Calculated properties

Formula & Symmetry & System & Theory & Remark & Calculated E_gap [eV] & measured \\
\hline
magnesium orthosilicate (Mg2SiO4) & C2/m & - & mTASK & - & 7.01 & Mg2SiO4 (forsterite, Pnma): band gap 8.4 eV (single crystal) \\
GaIn5Sb6 & C222 & - & HSE06 & - & 0.27 & - \\
Zn2BaAs2 & P-3m1 & (0001) biaxial strain, ε = -1% & TPSSh & - & 0.93 & unstrained Zn2BaAs2 (tetragonal ThCr2Si2-type (beta), I4/mmm): band gap 0.23 eV (ceramic, four-probe dc conductivity) \\
IrBa2O4 & I4/mmm & (100) biaxial strain, ε = +0.8% & LDA & - & 0.00 & IrBa2O4 (I4/mmm): band gap 0.11 eV (film, 295 K, optical absorption edge) \\
AuSbO2 & P63/mmc & - & HSE06 & doubtful & 0.63 & - \\
C4Te6 & P21/c & - & CAM-B3LYP & - & 3.49 & - \\
Sn2IrRhBa & I-4m2 & (100) biaxial strain, ε = +2.4% & LDA & - & 0.00 & - \\
L12 Pd3Fe & - & - & HSE06 & - & 0.00 & band gap 0 eV (a metal, no gap) \\